Crystal	Symmetry	System	Functional	Remark	Result	observed
CuSnO2	P4mm	uniaxial [001] strain of +1.5%	PBE+D3(BJ)	doubtful	energy relative to the unstrained cell -0.213 meV/atom	-
Mo3S4Se2	-	2D slab, +0.5% in-plane biaxial strain	LDA	doubtful	ionization potential 6.24 eV	-
rutile TiO2	-	uniaxial [001] strain of -1%	PBEsol	-	lattice constant a 4.610 Å; lattice constant c 2.913 Å; density 4.284 g/cm³; mean distance to the nearest neighbour 1.937 Å; shortest distance from O to its first shell of neighbours 1.937 Å; longest distance from O to its first shell of neighbours 1.983 Å	unstrained TiO2 (rutile, P42/mnm): a = 4.593, c = 2.961 Å, density 4.2 g/cm³ (293 K)
Bi2RuFeO6	C2/m	1.5 GPa	HSE03	-	magnetic moment 0.60 μB/atom	-
MgCdZnO3	P3m1	under uniaxial strain of +1.5% in the [1-100] direction, other dimensions fixed	PBE	-	computed band gap 0.95 eV	-
TaSbO5	I4mm	-	PBE	doubtful	hole mass (harmonic mean over directions) 1.549 m_e	-
PtWSe4	P2/m	1 GPa	rev-vdW-DF2	-	density of states within about 0.2 eV of the Fermi level 0.546 states/eV per atom	-
ordered Ta0.5Nb0.5C	Imma	-	PET-MAD-S 1.6 (machine-learned potential)	-	transverse speed of sound in a polycrystal 3.467 km/s; elastic Debye temperature 512.7 K	-
AsTaF8	Cmmm	2 GPa	PBE+D3(BJ)	-	computed smallest direct gap 2.665 eV	-
ScNbSn4	I422	(110) biaxial strain, ε = -1.5%	PBEsol	-	strain normal to the (110) plane 0.978 %	-
ZrMo2Cr	P2/m	-	SevenNet-0 (machine-learned potential)	doubtful: it relaxed to a cell whose proportions differ from the given one's by over 8%	shear modulus (Hill average) 18.34 GPa; Young's modulus (Hill average) 53.13 GPa; Poisson's ratio (Hill average) 0.448; longitudinal speed of sound in a polycrystal 4.837 km/s; transverse speed of sound in a polycrystal 1.482 km/s; elastic Debye temperature 196.8 K	-
Mo2P3F3	Cmmm	at 1.5 GPa	PET-MAD-S 1.6 (machine-learned potential)	-	volume 20.0 Å³/atom	-
Ce2BiO2	I4/mmm	-1.5% biaxial strain in the (100) plane	PBEsol	-	lattice constant c 12.58 Å; density 8.751 g/cm³; mean distance to the nearest neighbour 2.519 Å; shortest distance from O to its first shell of neighbours 2.293 Å; longest distance from O to its first shell of neighbours 2.325 Å; strain normal to the (100) plane 1.104 %	unstrained Ce2BiO2 (I4/mmm): a = 4.034, c = 13.736 Å (diffraction)
delafossite CuAlO2	R-3m	-	PBEsol	-	electron effective mass 0.69 m_e	-
LiSn3O4	Cmmm	20 GPa	LDA	doubtful: it relaxed to a cell whose proportions differ from the given one's by over 8%	volume 11.5 Å³/atom	-
Nb5Ti3N8	P2/m	uniaxial [010] strain of -1%	MACE-MPA-0 (machine-learned potential)	-	energy relative to the unstrained cell 0.838 meV/atom; uniaxial stress, positive in tension -2.592 GPa	-
LaIr5	P6/mmm	-	PBEsol	-	formation energy -0.23 eV/atom	-
MgZn3S3Se	P3m1	-	HSEsol	-	computed band gap 2.92 eV	-
cubic diamond (C)	-	-	GFN1-xTB (tight binding)	-	shear modulus (Hill average) 508.3 GPa; Young's modulus (Hill average) 1156 GPa; energy relative to the P63/mmc structure -212.2 meV/atom; Poisson's ratio (Hill average) 0.137; Vickers hardness (empirical estimate) 76.75 GPa	shear modulus 535 GPa (diamond, isotropic average), Young's modulus 1000 GPa (diamond, 298 K), Poisson's ratio 0.07 (diamond, 298 K), Vickers hardness 10000 kgf/mm² (diamond)
LiCoPO4	R-3	-	PBE	not the ground state	largest spin moment on one atom 2.557 μB	LiCoPO4 (olivine, orthorhombic, Pnma): ordered moment 3.54 μB (single crystal, for Co, 2 K, single-crystal neutron diffraction)
willemite-II Si3N4	-	(111) biaxial strain, ε = -1.2%	GFN1-xTB (tight binding)	-	volume 10.3 Å³/atom	unstrained Si3N4 (P63/m): volume 10.40 Å³/atom (295 K, diffraction)
hcp Cd	-	(10-10) biaxial strain, ε = -3%	PBEsol	-	lattice constant c 5.466 Å; density 8.882 g/cm³; mean distance to the nearest neighbour 2.853 Å; shortest distance from Cd to its first shell of neighbours 2.853 Å; longest distance from Cd to its first shell of neighbours 3.533 Å; strain normal to the (10-10) plane 5.851 %	unstrained Cd (hcp, P63/mmc): a = 2.979, c = 5.616 Å (293 K), density 8.64 g/cm³ (293 K)
LaHfN2	P4/mmm	-	PET-OMat-S (machine-learned potential)	-	shear modulus (Hill average) 101.6 GPa; Young's modulus (Hill average) 255.5 GPa; elastic constant C11 282.8 GPa; elastic constant C12 138.8 GPa; elastic constant C13 94.45 GPa; elastic constant C33 358.2 GPa	-
cubic perovskite SrCoO3	-	-	PBEsol	-	density of states within about 0.2 eV of the Fermi level 0.672 states/eV per atom; spin polarisation near the Fermi level -75.26 %; largest spin moment on one atom 1.783 μB	ordered moment 2.1 μB (cubic perovskite, polycrystal, for Co, electrochemical synthesis)
NaGe2N3	Cmc21	-2.25% uniaxial strain along [010], other dimensions held	PBE	without LO-TO splitting	highest zone-center phonon 883 cm-1	-
Pb2SnTiO6	Fm-3m	-	PBE	-	electron effective mass 0.30 m_e	-
AlB5N3P3	P3m1	-	LDA	-	volume 10.5 Å³/atom	-
PdNiGeSi	Pmn2_1	-	PET-OMat-S (machine-learned potential)	-	volume 14.4 Å³/atom	-
SnSi2CGe2	P3m1	(0001) biaxial strain, ε = -2%	PBEsol	-	energy relative to the unstrained cell 10.82 meV/atom; mean in-plane stress, positive in tension -4.620 GPa	-
Ga3AlN4	P3m1	-	HSE06@PBE	-	computed band gap 3.65 eV	Ga3AlN4 (alloy, P63mc): band gap 3.95 eV (film, 106 nm, 300 K, spectroscopic ellipsometry)
Ta3WO8	Cmmm	-	PBEsol	-	formation energy -2.47 eV/atom	-
ZrNbTi2Si4	Pmmm	2.5 GPa	PET-OMAD-S (machine-learned potential)	-	volume 15.1 Å³/atom	-